Calculated properties

crystal, space group, system, method, result, expt.
orthorhombic TiTaO4, Pmc21, -, DFT (PBEsol), formation energy -2.83 eV per atom, -
monoclinic Cu2ZnGeTe4, Pc, -, hybrid DFT (HSE06), volume 27.6 Å³ per atom, -
orthorhombic MgIn3GeP5, C2221, -, hybrid DFT (HSE06), theoretical band gap 1.80 eV, -
MgAgAs, F-43m, -, DFT (r2SCAN), density 5.70 g/cm³; energy above competing phases 189 meV/atom; cohesive energy 2.74 eV/atom; states at Fermi level 0.05 per eV per atom, -
triclinic K4ZnSeS2, P-1, -, "r2SCAN, at 300 K with vibrations", volume at 300 K with vibrations by r2SCAN 29.80 Å³ per atom, -
cubic Y4BiTe3, Pm-3m, -, DFT (r2SCAN), width of the hyperbolic range of photon energy 0.00 eV; chroma C* 8; lightness L* 53; redness a* -2; yellowness b* -8; least plasma energy over polarisations 4.83 eV, -
GePo, P213, carriers: holes, hybrid DFT (HSE06), "hole mass in HSE06, in the lightest direction 0.09 mₑ; hole mass in HSE06, in the heaviest direction 0.09 mₑ; assured density-of-states mass of the holes in HSE06 0.71 mₑ; complexity factor of the holes in HSE06 23.3; assured complexity factor of the holes in HSE06 23.3; least vertical distance from the holes' band to the next, near its edge, in HSE06 0.77 eV", -
Gd2O3, C2/m, -, DFT (r2SCAN), volume 14.4 Å³ per atom, Gd2O3 (Ia-3): volume = 15.70 Å³/atom (diffraction)
tetragonal NiSc6N4(110) slab, I4/mmm, treated as non-magnetic, DFT (r2SCAN), work function 2.94 eV, -
LiZrNiIn, F-43m, -, hybrid DFT (HSE06), theoretical least direct gap 1.37 eV; density 7.21 g/cm³, -
tetragonal ZnBeS2, I-42d, -, r2SCAN+rVV10, formation energy -1.10 eV per atom, -
cubic TaZn3, Pm-3m, -, r2SCAN+rVV10, plasma frequency along a 4.91 eV; plasma frequency along b 4.91 eV; plasma frequency along c 4.91 eV; highest plasma frequency of any direction 4.91 eV, -
orthorhombic TaW3(010) slab, Immm, -, DFT (r2SCAN), surface energy 3.37 J/m², -
tetragonal InTa(CN2)F4, I-4m2, -, "HSE06, of the electrons alone, at long wavelengths", birefringence 0.604; refractive index 1.665, -
hexagonal ScIr3B, P-6m2, -, DFT (r2SCAN), density 14.85 g/cm³; energy above competing phases 161 meV/atom; cohesive energy 6.95 eV/atom; states at Fermi level 0.81 per eV per atom, -
rutile-type RuO2, -, -, DFT (r2SCAN), reflectance at 58.4 nm by TDDFT 11.7 %; reflectance at 30.4 nm by TDDFT 1.63 %; depth of absorption at 58.4 nm by TDDFT 6.4 nm; depth of absorption at 30.4 nm by TDDFT 12.7 nm, -